Mn3Ir in P63/mmc, (0001) surface, 4.0 Å film by DFT-r2SCAN (remark: doubtful) => work function 5.1 eV
(100) ordered Sn₀.₅Si₀.₅O₂ surface in P-42₁m, #113, film thickness 9.1 Å by PBEsol+D3(BJ) (remark: doubtful: it includes the strain energy of another functional's geometry) => surface formation energy 1.5 J m⁻²
WMo2AlN4 in Cm by PET-OMAD-S (machine-learned potential) (remark: doubtful: it relaxed to a cell whose proportions differ from the given one's by over 8%) => enthalpy of formation -0.5 eV atom⁻¹
α-AgGaO2 in R-3m, (11-20) surface, 4.5 Å film by DFT-r2SCAN => surface formation energy 1.2 J m⁻²
wurtzite ZnS in P63mc by DFT-PBEsol => cell volume per atom 19 Å³/atom; vs lab value: volume = 19.81 Å³/atom (diffraction)
fluorite-type ZrH₂ by WC => DOS within ~0.4 eV of EF 0.389 states/eV per atom
Remeika phase La₃Co₄Sn₁₃, indium at the tin position (InSn) (12-fold site), 1 out of 26 by DFT-PBE (remark: doubtful: it includes the strain energy of another functional's geometry) => energy of substitution 0.0 eV
Sb₃Ga₃P₂As₄ in Cm, #8 by MACE-MPA-0 (machine-learned potential) => enthalpy of formation -0.1 eV atom⁻¹